We ran HSE06+D3(BJ) on trigonal TiSn₃SSe₇ (P3m1) (at p = 1 GPa) and found that its volume is 22.7 Å³/atom.
When rhombohedral Ti₃MoSi₄C₈ (R3m) is calculated with PBEsol, the volume is 11.5 Å³/atom.
When trigonal Sr₃MgFe₂O₉ (P3̄m1) is calculated with PBEsol, the volume is 11.2 Å³/atom.
When trigonal RbLiPtF₆ (P312) is calculated with LDA, the volume is 15.2 Å³/atom.
When monoclinic Ca₃Ag₄In₂ (C2/m) is calculated with PET-OMAD-S (machine-learned potential), the volume is 23.6 Å³/atom.
We ran PET-OMAD-S (machine-learned potential) on hexagonal Ca₂Cu₂AsSb (P6̄m2) and found that its volume is 21.0 Å³/atom.
When rhombohedral Cd₆HgTe₇ (R3m) is calculated with Stillinger-Weber (force field), the volume is 33.9 Å³/atom.
When rhombohedral FePtO₃ (R3̄) is calculated with r2SCAN (remark: not the ground state), the volume is 10.9 Å³/atom.
When Bi8Te3 (R-3m) (-3% uniaxial strain along [0001]) is calculated with GFN1-xTB (tight binding), the volume is 32.2 Å³/atom.
We ran PBEsol on monoclinic Au₈Ag₃ (C2/m) (-1.5% isotropic strain within the (001) plane) and found that its volume is 16.8 Å³/atom.
We ran r2SCAN+rVV10 on tetragonal NbRuCu (I4mm) and found that its volume is 14.6 Å³/atom.
We ran PBEsol on AgAuCdO2 (C2/c) and found that its volume is 17.4 Å³/atom.
When rhombohedral SrAg₃ (R3̄m) is calculated with PBEsol, the volume is 24.1 Å³/atom.
We ran SevenNet-l3i5+D3(BJ) (machine-learned potential) on triclinic C₂₆H₁₂S₈ (P1̄) and found that its volume is 12.7 Å³/atom. In experiments on it, the volume is 12.85 Å³/atom (113 K, diffraction).
When hexagonal UPtGe (P6̄2m) is calculated with r2SCAN (remark: doubtful), the volume is 20.3 Å³/atom. Experimentally, UPtGe (Imm2) has a volume of 19.36 Å³/atom (diffraction).
When orthorhombic Pd₃Au (Cmmm) is calculated with PET-OMAD-S (machine-learned potential), the volume is 15.1 Å³/atom.